YSc₃O₆ [P2₁/m], (301̄) face by r2SCAN -> surface formation energy 1.20 J m⁻²
gamma-brass Pt₂Zn₁₁, spin-paired calculation by r2SCAN -> cell volume per atom 14.2 A^3/atom
HfRhSi [Pnma], (101) face by r2SCAN -> surface formation energy 2.27 J m⁻²
Fe₄Pt [I4/m], (310) face by RPBE (remark: on (310), next to Fe) -> RPBE activation energy for N₂ dissociation from the gas phase 0.97 eV, DFT-RPBE N₂ dissociation barrier relative to the adsorbed molecule 1.26 eV, transition-state energy E_TS for dissociative adsorption of N₂ with the RPBE functional 0.967 eV, RPBE energy of N₂ fragments coadsorbed on neighboring sites -1.10 eV
monocalcium aluminate [P2₁/c], (101̄) face by r2SCAN -> surface formation energy 1.49 J m⁻²
AgPt₅Se₈ [F4̄3m] by r2SCAN -> ΔH_f -0.33 eV/atom
rosiaite-type calcium metaantimonate by r2SCAN -> high-frequency dielectric constant ε_∞ (r2SCAN) 3.36
ScMg2Ni [Cmcm], (010) surface by r2SCAN -> molecular H₂ adsorption energy (DFT, r2SCAN) -0.10 eV
Hf5Si4 [P41212] by PBEsol -> G-modulus 95 GPa, modulus of elasticity in tension 236 GPa
La₂Rh₄P₃ [I4̄m2] by r2SCAN -> calculated density 8.05 g/cc, signed distance to the hull of all other phases (positive above) 9 meV per atom, energy of cohesion 5.66 eV/atom, N(E_F) 0.28 per eV per atom
defect chalcopyrite CdAl2Te4 [I-4] by the study of doping limits (r²SCAN+rVV10, against HSE06's band edges) -> CBM energy minus n-type Fermi-level pinning energy 0.55 eV, p-type Fermi-level pinning energy above the valence-band maximum 0.45 eV, minimum of the electron and hole doping limits 0.45 eV
In₆MoO₁₂ [R3̄], Mg substituting for In (Mg_{In}) by r²SCAN, against HSE06's band edges -> E_C − E_D 2.30 eV, energy of the defect's acceptor level (E_VBM = 0) 1.38 eV, trap depth of the deepest defect level, relative to the nearest band edge 1.38 eV
BaRh₃Ga₂ [P6/mmm] by r2SCAN -> ΔH_f -0.67 eV/atom
hcp ruthenium, (101̄1) face by r2SCAN -> work function φ 4.95 eV [experimental value: Ru (P63/mmc): work function 4.52 eV (mean of literature values, surface cleanliness less certain)]
NiCd [P4/mmm], (101) surface, sites: 2 by the study of adsorption in the RPA (on RPBE's orbitals and structures) -> energy of on-top CO relative to the most favourable alternative site in the random-phase approximation 0.02 eV
CuCd₂GaTe₄ [I4̄] by r2SCAN -> calculated density 5.81 g/cc, signed distance to the hull of all other phases (positive above) 13 meV per atom, energy of cohesion 2.69 eV/atom
Ag₃SbO₄ [P4₁22] by HSE06 -> cell volume per atom 14.1 A^3/atom
USbTe [P4/nmm] by r²SCAN+rVV10 -> G-modulus 41 GPa, modulus of elasticity in tension 102 GPa
Ag₂HgSiSe₄ [Pc], (110) face by r²SCAN+rVV10 -> surface formation energy 0.31 J m⁻²
SrIn3 [P63/mmc], (20-21) surface by PBEsol -> surface formation energy 0.62 J m⁻²
Ca₃Pt₂Ge₃ [Cmcm] by r2SCAN -> bulk modulus K 76 GPa
Sc₂TiO₅ [C2/m] by r²SCAN+rVV10 -> cell volume per atom 12.5 A^3/atom
CaHfN₂ [R3̄m], (101̄4) face by band alignment in G0W0 (on r²SCAN's bands) -> G0W0 ionization potential of the most stable surface 4.21 eV
CaZnGa₃ [I4̄m2] by r²SCAN+rVV10 -> calculated density 5.56 g/cc, signed distance to the hull of all other phases (positive above) -17 meV per atom, energy of cohesion 3.04 eV/atom, N(E_F) 0.19 per eV per atom
ZrW2 [Fd-3m] by r²SCAN+rVV10 -> cell volume per atom 18.4 A^3/atom [experimental value: volume 18.40 Å³/atom (diffraction)]
GdMnO₄ [I4₁/amd] by r²SCAN+U -> magnetic moment per atom 0.00 μB/atom
TaAlB4 [P6/mmm] by r2SCAN -> ΔH_f -0.38 eV/atom
Zr₆P₂O [C2/m], (203̄) face by r2SCAN -> work function φ 3.84 eV
Hf₄AlC₂ [Cmcm] by PBEsol -> bulk modulus K 168 GPa
Zr₃N₂ [R3̄c], Ir as a dilute alloying solute by r2SCAN -> Ir solution energy E_sol 1.28 eV, solution energy of Ir at the solubility limit 3.26 eV, V(cell with one Ir solute) − V(pristine cell) 20.1 Å3
calcium metasilicate [P2₁2₁2₁] by r2SCAN -> cell volume per atom 12.9 A^3/atom [experimental value: CaSiO3 (P-1): volume 12.18 Å³/atom (diffraction)]
Dy2Pd2Si3 [Cmcm], (112) surface by RPBE -> energy of adsorption of CO (GGA-RPBE) -0.74 eV